Computed values

As measured, CdS (F-43m) has a volume of 24.81 Å³/atom (diffraction).
Q: What does PBEsol give for cadmium sulfide (#160)?
A: The cell volume per atom is 25 Å^3/atom.

Task: estimate the r²SCAN result for ordered Ba0.25Sr0.75Cl2 (#221).
Answer: isotropic average of the lattice thermal conductivity tensor at room temperature 1.940 W m⁻¹ K⁻¹ and mean κ_lat of the monoisotopic crystal at room temperature 1.951 W m⁻¹ K⁻¹

Task: estimate the r²SCAN result for VZrTa3N5 (#156).
Answer: cell volume per atom 11 Å^3/atom

Task: estimate the LDA result for SbB3As4 (#115).
Answer: cell volume per atom 17 Å^3/atom

Q: What does PBEsol give for PbCdSTe (Cm) (on the lattice of PbGeSTe)?
A: The softest optical mode frequency at q = 0 (negative if unstable) is 32.00 cm⁻¹.

Task: estimate the HSE06+D3(BJ) result for W3HfSe7Te (#156).
Answer: cell volume per atom 20 Å^3/atom

Q: What does PBEsol give for Sr3InO (Pm-3m)?
A: The formation energy per atom is -1.3 eV per atom.

Experiment gives unstrained AlP (F-43m) an electronic permittivity of 7.54 and a refractive index of 3.03 (near band-gap wavelength).
Q: What does PBEsol give for zinc-blende aluminum phosphide (#216) (shear strain of +1.5% between the [110] and [001] directions)?
A: The softest optical mode frequency at q = 0 (negative if unstable) is 432.4 cm⁻¹, the average high-frequency dielectric constant is 8.325 and the polarization-averaged long-wavelength refractive index is 2.885.

Q: What does r²SCAN+D3(BJ) give for Ti2MgSrO6 (#225)?
A: The maximum phonon frequency at Γ (simulation cell) is 904.8 cm⁻¹.

Task: estimate the r²SCAN result for SnSi2 (C2/m).
Answer: average nearest-neighbor distance at the 4-coordinate Sn site 2.642 Å

Task: estimate the mTASK result for BaNa2S2 (#164).
Answer: electron band mass 0.75 m_e

Q: What does r²SCAN give for SnMgS2 (#166) (pressurized to 2 GPa)?
A: The softest optical mode frequency at q = 0 (negative if unstable) is 58.59 cm⁻¹.

Task: estimate the r²SCAN result for ZnIr3 (#187).
Answer: cell volume per atom 14 Å^3/atom

Q: What does PBEsol give for Ga5N2AsSb2 (#160)?
A: The formation energy per atom is 0.1 eV per atom.

Q: What does PBEsol give for VTaCSi (#164)?
A: The formation energy per atom is -0.6 eV per atom.

Q: What does r²SCAN give for Ga3As2Sb (#156) (remark: doubtful: two programs disagree under PBEsol)?
A: The cell volume per atom is 25 Å^3/atom.

Q: What does r²SCAN give for BiCoS (#31)?
A: The softest optical mode frequency at q = 0 (negative if unstable) is 86.50 cm⁻¹.

Task: estimate the HSE06 result for AuRuO3 (#47).
Answer: cell volume per atom 12 Å^3/atom

Q: What does SCAN give for PbRhHfLi (#216)?
A: The cell volume per atom is 17 Å^3/atom.

Q: What does SG4 give for Al3Pd2Sr (#191)?
A: The cell volume per atom is 19 Å^3/atom.

Task: estimate the N12 result for Tl2MgCaBr6 (#148) (remark: doubtful: it includes the strain energy of another functional's geometry).
Answer: formation energy per atom -1.3 eV per atom

Q: What does PBEsol give for NbMo2RuN4 (P3m1)?
A: The C33 is 606.0 GPa, the C44 is 126.8 GPa, the ν_VRH is 0.291, the polycrystalline longitudinal sound velocity is 7.444 km s⁻¹, the isotropic aggregate V_S is 4.038 km s⁻¹ and the elastic Debye temperature θ_D is 622.5 K.

Task: estimate the PET-OMat-S (machine-learned potential) result for PtBa (#166).
Answer: C11 55.67 GPa, C12 23.62 GPa, C13 -0.21 GPa, C33 -0.34 GPa and C44 -0.18 GPa

Task: estimate the PBEsol result for CdCsP (#194).
Answer: cell volume per atom 32 Å^3/atom